Computed values

crystal & space group & system & functional & remark & result & experiment \\
\hline
MnBr2 & P-3m1 & - & r2SCAN+U, averaged at 300 K & - & direction-averaged hole mass 2.44 m₀ & - \\
RbGeCl3 & R3m & - & PBEsol & - & calculated minimum direct band gap 0.96 eV & RbGeCl3 (P21/m): optical gap = 3.9 eV (powder, UV-visible absorption edge) \\
Zr3Nb6Ge2C7 & P-3m1 & - & r2SCAN & - & cell volume per atom 13.2 Å^3/atom & - \\
Mg3Zn & P63/mmc & - & r2SCAN & - & mass density 2.93 g cm⁻³; formation energy ΔEcp relative to the most competing phases 29 meV/atom; E_coh 1.68 eV atom⁻¹; total density of states (TDOS) at EF 0.30 per eV per atom & Mg3Zn (amorphous): density = 2.65 g/cm³ (metallic glass) \\
LaOI & P4/nmm & - & rev-vdW-DF2 & - & cell volume per atom 26.2 Å^3/atom & volume = 26.12 Å³/atom (diffraction) \\
Li2MgTeBr2 & Cmc21 & - & the learned potential PET-MAD, at its own relaxed structure and not DFT's & - & mean atomic volume of the MLFF-optimized structure 28.49 Å^3/atom; formation energy from a machine learning potential at its own optimized geometries -1.488 eV atom⁻¹; machine-learned force field energy above the hull of competing phases at MLFF-optimised geometries 36 meV/atom & - \\
ScC2O3 & P-1 & - & r2SCAN+rVV10 & without LO-TO splitting & highest phonon wavenumber at q = 0 (without LO–TO splitting) 1833 cm⁻¹ & - \\
BaS2 & C2/c & - & r2SCAN, of the electrons alone, at long wavelengths & - & n 2.147; birefringence 0.333 & - \\
Si-wadeite (K2Si4O9) & - & - & HSE06 & - & calculated minimum direct band gap 7.00 eV & - \\
RbSnSiH & P3m1 & - & HSE06 & - & total magnetic moment per atom 0.00 μ_B/atom & - \\
Rh2AlSi & Fm-3m & - & r2SCAN, for the best-conducting or the mean polarisation & above a zero of ε1 at 1.92 eV that is too damped to count & Epl of the lowest plasmon mode (best-conducting or average polarization) 21.72 eV & - \\
Pb(N3)Br & Pnma & - & r2SCAN, of the electrons alone, at long wavelengths & - & n 2.236; birefringence 0.315 & - \\
BaMo3S3 & P63/m & - & r2SCAN+rVV10 & - & degree of current spin polarization (negative when minority-spin dominated) 0.0 %; r.m.s. velocity on the Fermi surface 4.43 10⁵ m/s; smallest principal plasma frequency 0.77 eV; bulk resistivity times mean free path, ρ0λ 36.7 10⁻¹⁶ Ω m²; (ρλ)_min (best transport axis) 14.2 10⁻¹⁶ Ω m²; resistivity times electron mean free path along the axis where the product is largest 180.8 10⁻¹⁶ Ω m² & - \\
BiAs & R3m & - & r2SCAN & - & width of the photon-energy interval showing hyperbolic behaviour 0.00 eV; C* 2; lightness L* 91; colour coordinate a* -1; CIELAB b* -2; solar absorption efficiency of a flat surface 26 % & - \\
LuIn7P8S32 & C2 & NM calculation & r2SCAN+rVV10 & - & mass density 3.23 g cm⁻³; E_coh 3.68 eV atom⁻¹ & - \\
CdSiN2 & I-42d & - & r2SCAN & - & total magnetic moment per atom 0.00 μ_B/atom & - \\
Li2Pt2B & P4/mbm & - & r2SCAN & - & width of the photon-energy interval showing hyperbolic behaviour 0.48 eV; C* 13; lightness L* 59; colour coordinate a* 2; CIELAB b* -13; smallest principal value of ħω_p 4.40 eV & - \\
Ra4PtSe3 & P4/mmm & - & r2SCAN, of the electrons alone, at long wavelengths & - & birefringence 0.093; n 2.414 & - \\
TaO2(ClO2) & P21 & - & r2SCAN & without LO-TO splitting & highest phonon wavenumber at q = 0 (without LO–TO splitting) 944 cm⁻¹ & - \\
Sr2Mg3Hg5 & P4/mbm & - & r2SCAN & - & total magnetic moment per atom 0.00 μ_B/atom & - \\
GaGe2Te & R3m & - & HSE06 & - & calculated Eg 0.85 eV & - \\
Cs2Pd3Se4 & Fmmm & - & r2SCAN+rVV10 & - & total magnetic moment per atom 0.00 μ_B/atom & - \\
Hg2SO3F2 & P21/m & - & r2SCAN+D4 & - & total magnetic moment per atom 0.00 μ_B/atom & - \\
SrIn8 & I4/mmm & - & a learned potential, on a structure that the potential relaxed and DFT didn't & - & volume after relaxation with a machine-learning interatomic potential instead of DFT 27.24 Å^3/atom; MLIP formation energy (MLIP-relaxed structure, no DFT relaxation) -0.136 eV atom⁻¹; ML-potential decomposition energy (negative if stable, structure relaxed by the potential and not by DFT) 54 meV/atom & - \\
MgNb2B6 & P6/mmm & - & r2SCAN & - & cell volume per atom 9.4 Å^3/atom & - \\
NaZn4P3 & P4/mmm & - & rev-vdW-DF2 & - & calculated minimum direct band gap 0.30 eV & - \\
LiCd2BrCl4 & R3m & - & HSE06+D3 & - & calculated minimum direct band gap 4.43 eV; mass density 3.91 g cm⁻³ & - \\
Na3BaHg2 & P6/mmm & - & r2SCAN & - & calculated Eg 0.00 eV & - \\
Te2BrCl & C2/m & - & HSE06+D3 & - & cell volume per atom 30.5 Å^3/atom & - \\
Na2SbAsTe4 & P1 & - & r2SCAN & - & mass density 4.95 g cm⁻³; formation energy ΔEcp relative to the most competing phases 27 meV/atom; E_coh 2.55 eV atom⁻¹ & - \\
RaAgAu & P63/mmc & - & PBEsol with the coupling to phonons & - & linear specific heat coefficient 2.64 mJ/(mol K²) & - \\
SrLaBr5 & P21/c & - & r2SCAN & - & mass density 4.64 g cm⁻³; formation energy ΔEcp relative to the most competing phases 21 meV/atom; E_coh 4.10 eV atom⁻¹ & - \\